DFT results

Crystal, Symmetry, Case, Method, Remark, Result, observed
GeO8SiZn4, I-4, +1.5% uniaxial strain along [100], GGA-PBEsol, -, c 6.505 Å; density ρ 4.947 g/cm3; mean NN distance 1.779 Å; shortest Ge nearest-neighbour distance 1.763 Å; longest Ge–neighbour distance in the first coordination sphere 1.763 Å; mean strain normal to the load axis -0.622 %, -
paraelectric lithium tantalate, -, -, GGA-PBEsol, doubtful, c 13.63 Å, "a = 5.22, c = 13.763 Å (trigonal)"
Nb3Te4, P63/m, -3% uniaxial strain along [1-100], r²SCAN, -, c 3.695 Å; density ρ 7.180 g/cm3; mean NN distance 2.794 Å; shortest Nb nearest-neighbour distance 2.778 Å; longest Nb–neighbour distance in the first coordination sphere 3.069 Å; mean strain normal to the load axis 0.866 %, "unstrained Nb3Te4 (P63/m): a = 10.671, c = 3.647 Å"
LiOH (lithium hydroxide), P4/nmm, -, PBE+D3(BJ), doubtful, c 4.094 Å, "a = 3.55, c = 4.33 Å (PH4I type (B10))"
strontium titanium ruthenium oxide (Sr2TiRuO6), I4/m, -1.2% biaxial strain in the (100) plane, GGA-PBE, -, c 7.826 Å; density ρ 5.755 g/cm3; mean NN distance 2.099 Å; shortest O nearest-neighbour distance 1.943 Å; longest O–neighbour distance in the first coordination sphere 1.985 Å; lattice strain perpendicular to the (100) planes 0.978 %, -
Si2CGe, R3m, +1.6% biaxial strain in the (0001) plane, GGA-PBE, doubtful, c 17.75 Å; lattice strain perpendicular to the (0001) planes -0.877 %, -
tetragonal WO3, P4/ncc, +3% biaxial strain in the (100) plane, GGA-PBE, -, c 8.208 Å; density ρ 6.487 g/cm3; mean NN distance 1.841 Å; shortest O nearest-neighbour distance 1.758 Å; longest O–neighbour distance in the first coordination sphere 1.923 Å; lattice strain perpendicular to the (100) planes -1.558 %, "unstrained WO3 (P21/c): density 7.16 g/cm³; unstrained WO3 (P4/ncc): a = 5.288, c = 7.863 Å (diffraction)"
2H-tungsten diselenide, -, +3% uniaxial strain along [11-20], PBE+D3(BJ), -, c 12.73 Å; density ρ 9.341 g/cm3; mean NN distance 2.529 Å; shortest Se nearest-neighbour distance 2.529 Å; longest Se–neighbour distance in the first coordination sphere 2.551 Å; mean strain normal to the load axis -0.519 %, "unstrained WSe2 (2H, P63/mmc): a = 3.282, c = 12.937 Å; unstrained WSe2 (hexagonal, P63/mmc): density 9.2 g/cm³ (298 K)"
tetragonal zinc phosphide, -, +2% biaxial strain in the (100) plane, GGA-PBEsol, -, c 11.44 Å; density ρ 4.659 g/cm3; mean NN distance 2.354 Å; shortest Zn nearest-neighbour distance 2.311 Å; longest Zn–neighbour distance in the first coordination sphere 2.602 Å; lattice strain perpendicular to the (100) planes -1.182 %, "unstrained Zn3P2 (tetragonal, P42/nmc): a = 8.097, c = 11.45 Å, density 4.55 g/cm³ (286 K)"
cobalt nickel silicide (Co3NiSi4), R3, +1.5% uniaxial strain along [1-100], GGA-PBE, -, c 7.697 Å; density ρ 6.528 g/cm3; mean NN distance 2.329 Å; shortest Si nearest-neighbour distance 2.316 Å; longest Si–neighbour distance in the first coordination sphere 2.796 Å; mean strain normal to the load axis -0.411 %, -
hafnium zirconium oxide (HfZr3O8), P-4m2, +0.75% biaxial strain in the (100) plane, GGA-PBE, -, c 10.61 Å; density ρ 6.938 g/cm3; mean NN distance 2.072 Å; shortest O nearest-neighbour distance 2.061 Å; longest O–neighbour distance in the first coordination sphere 2.084 Å; lattice strain perpendicular to the (100) planes -0.582 %, -
GaAl2Sb2As, P3m1, +3% biaxial strain in the (10-10) plane, GGA-PBE, -, c 10.80 Å; density ρ 4.214 g/cm3; mean NN distance 2.610 Å; shortest Sb nearest-neighbour distance 2.669 Å; longest Sb–neighbour distance in the first coordination sphere 2.759 Å; lattice strain perpendicular to the (10-10) planes -1.724 %, -